First-principles data

| formula | space group | case | method | remark | result | observed |
|---|---|---|---|---|---|---|
| Nb<sub>2</sub>MoVO<sub>8</sub> | Cmm2, orthorhombic | - | DFT-PBEsol | not the ground state | mass per unit volume 5.799 g/cm³; average nearest-neighbor distance 1.967 Å; lattice parameter a 6.714 Å; unit cell dimension b 6.793 Å; unit cell dimension c 5.785 Å; mean bond length between the Mo site and its 6 nearest neighbours 2.010 Å | - |
| InSbS4 | Cmmm | at 8 GPa | PBE+D3(BJ) | doubtful | density of electronic states g(E) within roughly 0.2 eV on either side of the Fermi level 0.166 states/eV per atom | - |
| SnSe2 | - | sheet | DFT-HSE06 | - | ionisation energy 6.49 eV | - |
| VTaC2 | P-6 | at 10 GPa | DFT-r2SCAN | - | computed band gap 0.00 eV | - |
| TaSi<sub>2</sub>C<sub>3</sub> | P3m1, trigonal | +1% (0001) biaxial strain | DFT-PBEsol | - | volume per atom 11.8 Å3/atom | - |
| Fe<sub>6</sub>PtPd<sub>5</sub> | P4/mmm, tetragonal | -2.4% [100] uniaxial strain, lateral dimensions fixed | DFT-PBE | - | average nearest-neighbor distance 2.643 Å; shortest Pt nearest-neighbour distance 2.643 Å; longest center-to-vertex distance in the Pt coordination polyhedron 2.708 Å | - |
| simple cubic Sb | - | - | rSCAN | - | volume per atom 29.6 Å3/atom | volume 31.55 Å³/atom (diffraction) |
| VSnS2Se2 | P3m1 | +1.6% biaxial strain in the (0001) plane | PBE+D3(BJ) | - | strain perpendicular to the (0001) plane -1.970 % | - |
| ScGa<sub>2</sub>AlO<sub>6</sub> | Cm, monoclinic | +4.5% (001) biaxial strain | DFT (LDA) | - | lattice parameter a 12.76 Å; unit cell dimension b 3.171 Å; unit cell dimension c 5.674 Å; mass per unit volume 4.589 g/cm³; average nearest-neighbor distance 1.872 Å; shortest Al nearest-neighbour distance 1.920 Å | - |
| Ga<sub>5</sub>As<sub>4</sub>Sb | Cm, monoclinic | uniaxial strain ε = +4.5% along [010] | DFT-PBEsol | - | longest center-to-vertex distance in the Sb coordination polyhedron 2.630 Å; strain averaged over the two transverse directions -1.108 % | - |
| Pt<sub>3</sub>CoGe<sub>2</sub>Si<sub>2</sub> | Pm, monoclinic | - | DFT-PBEsol | - | mean bond length between the Co site and its 10 nearest neighbours 2.583 Å | - |
| ZrTiSnSe<sub>6</sub> | - | ultrathin sheet | DFT-HSE06 | - | computed band gap 0.97 eV | - |
| Lu<sub>2</sub>AsPO<sub>8</sub> | I-4m2, tetragonal | +1.6% biaxial strain in (100), no Poisson relaxation | DFT-PBEsol | - | average in-plane stress (σ<sub>xx</sub> + σ<sub>yy</sub>)/2 (tensile > 0) 6.247 GPa | - |
| Mg<sub>6</sub>As<sub>3</sub>Bi | R-3m, rhombohedral | +0.75% (0001) biaxial strain | rSCAN | - | density of electronic states g(E) within roughly 0.2 eV on either side of the Fermi level 0.094 states/eV per atom | - |
| Pb<sub>3</sub>HfTi<sub>2</sub>S<sub>9</sub> | Cmmm, orthorhombic | - | DFT-r2SCAN | - | computed lowest direct bandgap 0.586 eV | - |
| alpha-AlF<sub>3</sub> | - | - | GW (G₀W₀@PBE) | - | computed band gap 12.16 eV | band gap 11.0 eV (approximate value) |